Within PW91, MnFeGe₄ (space group I422) (biaxial ε_∥ = -1%, (100) plane) is found to have a density of states within about 0.2 eV of the Fermi level of 0.520 states/eV per atom.

Within LDA+U, Sr3VMnO8 (space group R3m) is found to have an electron effective mass of 1.70 electron masses.

Within DFT (PBE), SrCaMn₂O₆ (space group Fm3̄m) (in the SrCaTi₂O₆ lattice) is found to have a computed band gap of 0.00 eV.

Within DFT (PBE), Mg₃CdO₄ (space group Pm3̄m) (biaxial ε_∥ = +2%, (001) plane) is found to have an electron effective mass of 0.24 electron masses.

Within rev-vdW-DF2, K₂AgF₄ (space group C2/m) (remark: doubtful) is found to have a density of states within about 0.4 eV of the Fermi level of 0.386 states/eV per atom.

Within MS2, ZrTiN₂ (space group C2/m) (-4.5% [001] uniaxial strain) is found to have a density of states within about 0.4 eV of the Fermi level of 0.372 states/eV per atom.

Within optB88-vdW, SrCu₂Sb₂ (space group P3̄m1) is found to have a volume of 25.7 Å³ per atom.

Within r2SCAN meta-GGA, Ge₃In₂O₆ (space group I4/mmm) is found to have a density of 5.700 g/cm³, a mean distance to the nearest neighbour of 2.008 Å, a lattice constant a of 4.092 Å, a lattice constant c of 18.91 Å and a mean distance from the Ge site to its first shell of neighbours of 2.369 Å.

Within DFT (PBEsol), FeNbO₄ (space group Cmmm) (remark: not the ground state) is found to have a longest distance from Nb to its first shell of neighbours of 1.994 Å.

Within GFN1-xTB (tight binding), SnSi₅C₆ (space group P3m1) is found to have an electron effective mass of 0.83 electron masses.

Within PW91, InGa₂N₂As (space group P3m1) is found to have a density of states within about 0.2 eV of the Fermi level of 0.120 states/eV per atom.

MgFeSn2H6 (space group Amm2) was studied in MACE-MPA-0 (machine-learned potential), where its volume equals 12.6 Å³ per atom.

LaSbSc₂O₆ (space group R32) was studied in GW (G₀W₀@PBE), where its computed band gap equals 1.76 eV.

Within DFT-LDA, a sheet of PdTaNbTe6 (remark: doubtful) is found to have a formation energy of -0.33 eV per atom.

Within WC, a two-dimensional crystal of GeSb₂Te₄ is found to have a computed band gap of 0.78 eV.

Mo₃P (space group I4̄2m) (biaxial ε_∥ = -2.4%, (001) plane) was studied in DFT (PBEsol), where its density of states within about 0.4 eV of the Fermi level equals 0.666 states/eV per atom, its energy relative to the unstrained cell equals 25.51 meV/atom and its mean in-plane stress, positive in tension equals -12.08 GPa.

Cd₂SSe (space group P4̄m2) (biaxial ε_∥ = -2.4%, (001) plane) was studied in PET-OMAD-S (machine-learned potential), where its energy relative to the unstrained cell equals 4.297 meV/atom and its mean in-plane stress, positive in tension equals -1.120 GPa.

Within DFT (PBE), Ga2AlInS6 (space group Cm) (remark: doubtful) is found to have a hole mass (harmonic mean over directions) of 1.068 m_e.

WC-type NbN (+0.5% [0001] uniaxial strain) was studied in DFT (PBE), where its lowest optical phonon at the zone centre (negative if imaginary) equals 506.3 cm⁻¹.

LiSbS₃ (space group R3c) was studied in DFT (PBE) (remark: doubtful), where its mean electronic relative permittivity equals 14.76 and its long-wavelength refractive index (mean over directions) equals 3.842.

Within RPBE+D3, LiCdB₂ (space group P6̄m2) (under 6 GPa pressure) is found to have a volume of 11.6 Å³ per atom.

Y4AsO4Cl (space group C2/m) was studied in SevenNet-l3i5 (machine-learned potential), where its volume equals 18.2 Å³ per atom.

Within HSE06@PBE, Be2ZnH6 (space group C222) is found to have a computed band gap of 6.35 eV.

Within DFT (PBEsol), RbLiTa₂O₆ (space group R32) is found to have a density of 7.363 g/cm³, a mean distance to the nearest neighbour of 2.109 Å, a lattice constant a of 5.577 Å, a lattice constant c of 13.82 Å and a mean distance from the Rb site to its 12 nearest neighbours of 2.809 Å.

cubic Li₃Sb (in the Li₃Bi lattice) was studied in PBE0, where its computed smallest direct gap equals 3.252 eV. As measured, Li3Sb (Fm-3m) has a smallest direct gap of 3.1 eV (film, optical).

Cd₄SSe₂Te (space group P3m1) (biaxial ε_∥ = +0.75%, (0001) plane) was studied in Stillinger-Weber (force field), where its energy relative to the unstrained cell equals 1.010 meV/atom and its mean in-plane stress, positive in tension equals 0.753 GPa.

Within BLYP, Fe₂CoPd (space group R3m) is found to have a density of states within about 0.2 eV of the Fermi level of 0.890 states/eV per atom, a mean Fermi velocity of 2.824 10⁵ m/s, a spin polarisation near the Fermi level of -66.45 % and a largest spin moment on one atom of 2.843 μB.

ThPt₅ (space group P6/mmm) was studied in PET-OMat-S (machine-learned potential) (remark: without LO-TO splitting), where its highest zone-center phonon equals 225 cm⁻¹.

YScIn2N4 (space group Cmmm) was studied in DFT (PBEsol), where its lattice constant a equals 6.577 Å, its lattice constant b equals 9.343 Å, its lattice constant c equals 3.288 Å, its density equals 6.895 g/cm³ and its mean distance to the nearest neighbour equals 2.301 Å.

Within DFT (PBEsol), Li₂MnTa₃O₈ (space group R3m) (+3% [0001] uniaxial strain) is found to have a volume of 11.5 Å³ per atom.

marcasite-type OsP₂ (-0.8% [010] uniaxial strain) was studied in DFT (PBE), where its longest distance from Os to its first shell of neighbours equals 2.396 Å and its mean transverse strain equals 0.148 %.

Within r2SCAN meta-GGA, a two-dimensional crystal of Cd₅SnO₆ (remark: doubtful) is found to have an electron affinity of 3.27 eV.